We ran r²SCAN on NpS (Fm-3m) and found that its atomic volume is 22 A^3/atom.
We ran PET-OMAD-S (machine-learned potential) on orthorhombic Al2PAs (Pmn21) and found that its atomic volume is 22 A^3/atom.
When the monoclinic In5P2As2Sb(010) surface (Cm) (slab thickness = 8.6 Å) is calculated with GGA-PBEsol, the surface energy per unit area is 0.5 J/m^2.
When Nb2AlW12 (I4/m) is calculated with GGA-PBEsol, the C33 is 462.8 GPa, the C44 is 121.3 GPa, the maximum zone-centre vibrational frequency of the computational cell is 317.6 cm⁻¹, the ΔH_mix relative to AlW4 (I4/m) and NbW4 (I4/m) is 24.52 meV/atom, the Poisson's ratio (Hill) is 0.308 and the polycrystalline longitudinal elastic wave velocity v_l is 5.141 km/s.
When the tetragonal TiGaAl(001) surface (I41/amd) (slab thickness = 6.0 Å) is calculated with r2SCAN+SOC, the electron work function is 4.3 eV.
When the (010) surface of Pb4SSeTe2 (C2/m) (4.4 Å film) is calculated with GGA-PBEsol, the conduction band minimum below the vacuum level is 3.4 eV.
When Au_Ru in trigonal Ta2Ru (P-3m1) (site fraction 1/12) is calculated with HSE, the substitutional energy is 2.4 eV.
We ran optB88-vdW on neutral Sr_i in tetragonal Sr2AuGa4Ge3 (P-4m2) (40-atom cell, chemical potentials of the pure elements) (remark: doubtful: it includes the strain energy of another functional's geometry) and found that its defect formation energy is 2.1 eV.
When Bi_Sn in monoclinic AuSn2 (C2/c) (site fraction 1/16) is calculated with GGA-PBEsol, the substitutional energy is 0.3 eV.
We ran mBEEF on the (010) surface of AgInTiS3 (Cmcm) (22.7 Å film) and found that its conduction band minimum below the vacuum level is 4.4 eV.
We ran SevenNet-l3i5 (machine-learned potential) on the monoclinic Ag5Cu3(100) surface (C2/m) (slab thickness = 9.0 Å) and found that its surface energy per unit area is 1.0 J/m^2.
We ran GGA-PBEsol on the rhombohedral Au2SnSb(11-20) surface (R-3m) (slab thickness = 8.1 Å) and found that its electron work function is 4.6 eV.
We ran DFT-LDA on Ga_Mg (site 4 of 4) in monoclinic Mg2SeTe (Cm) (site fraction 1/16) (remark: doubtful: the moment doesn't fit the electron count, so bands are partly filled on this k-mesh) and found that its M_tot per cell is 0.883 Bohr magnetons and its maximum site-projected spin moment is 0.287 Bohr magnetons.
When S_O in rhombohedral SrZnC2O6 (R-3) (4.17% S doping) is calculated with r2SCAN+D3(BJ)-ATM, the computed widest gap in the density of states around E_F is 3.989 eV and the computed E_LUMO − E_HOMO is 3.989 eV.
We ran HISS on the orthorhombic ZnV2O6(110) surface (Amm2) (slab thickness = 7.4 Å) and found that its computed minimum vertical band gap is 4.432 eV. When bulk ZnV2O6 (C2/m) is measured, the smallest direct gap is 2.6 eV (powder, diffuse reflectance).
We ran r2SCAN+rVV10 on Ni_Ag in hcp Ag (P63/mmc) (site fraction 1/36) (remark: doubtful) and found that its substitutional energy is 1.0 eV.
We ran HSE12s on Hf_Y in triclinic Y2CoS2Te2O14 (P-1) (site fraction 1/4) and found that its computed E_LUMO − E_HOMO is 2.215 eV, its M_tot per cell is 5 Bohr magnetons and its maximum site-projected spin moment is 2.736 Bohr magnetons.
We ran GGA-PBEsol on orthorhombic CrPd5Ru3 (Imm2) and found that its atomic volume is 14 A^3/atom.
When Fe3Ni2Pt4 (Imm2) is calculated with PET-OMat-S (machine-learned potential), the K_0 is 180 GPa.
When Na3Ca3Sb2Bi (P-62m) is calculated with HSE12s, the computed bandgap energy is 1.1 eV.
When a sheet of SnBiSbTe4 (P2/m) (2 layers) is calculated with LAK (remark: doubtful: the k-points may have missed a band edge, or a crossing of bands), the conduction-band effective mass is 0.10 mₑ.
We ran DFT-LDA on the cubic MgPtCuIn(110) surface (F-43m) (slab thickness = 6.7 Å) and found that its computed bandgap energy is 0.0 eV.
When C_Si (site 1 of 4) in monoclinic SiO2 (C2) (25% C doping) is calculated with DFT-LDA, the computed widest gap in the density of states around E_F is 6.234 eV and the computed E_LUMO − E_HOMO is 6.234 eV. Experiment gives undoped SiO2 (phase not stated) a band gap of 9.0 eV (300 K).
We ran DFT-LDA on hexagonal ZrIrAs (P-6m2) and found that its density of states within about 0.2 eV of the Fermi energy is 0.226 states/eV per atom and its mean Fermi velocity ⟨v_F⟩ is 4.471 10⁵ m/s.
When orthorhombic Y2Ga6As3N5 (Amm2) is calculated with PET-MAD-S 1.6 (machine-learned potential), the atomic volume is 16 A^3/atom.
We ran DFT-LDA on the rhombohedral KAgF6(11-20) surface (R-3m) (slab thickness = 7.7 Å) and found that its E_vac − E_VBM is 9.5 eV.
When orthorhombic V7SiAl4C4 (Aem2) (large pair separation) is calculated with SOGGA11 (remark: doubtful: it includes the strain energy of another functional's geometry), the pair interaction energy E_int (negative values indicate attraction) is -0.098 eV.
We ran r²SCAN on O substituting for S in AgSbS (Pnma) (1 in 8) and found that its a-axis lattice constant is 12.33 Å, its b-axis length is 4.202 Å, its c-axis length is 6.095 Å, its ⟨d_NN⟩ (dopant site, 4-fold coordination) is 2.265 Å and its relative variation of the volume per atom is -3.089 %.
When neutral As_Ge (site 3 of 3) in tetragonal La2Pd4Ge3As (P4mm) (simulation box of 30 atoms) is calculated with optB88-vdW, the density of states within about 0.4 eV of the Fermi energy is 0.475 states/eV per atom.
When the orthorhombic Ga2AlN2P(100) surface (Imm2) (slab thickness = 6.8 Å) is calculated with HSE, the conduction band minimum below the vacuum level is 3.3 eV.
When P substituting for Mg in rock-salt MgSe (Fm-3m) (1 in 16) is calculated with r²SCAN, the computed widest gap in the density of states around E_F is 1.109 eV and the computed E_LUMO − E_HOMO is 1.000 eV. In experiments on undoped MgSe (zinc blende, F-43m), the band gap is 4.05 eV (300 K).
We ran DFT-LDA on C substituting for N in LaZrNO2 (Pnma) (1 in 8) (remark: doubtful) and found that its computed widest gap in the density of states around E_F is 0.789 eV. Measurements on undoped LaZrNO2 (Pnma) find a band gap of 2.8 eV.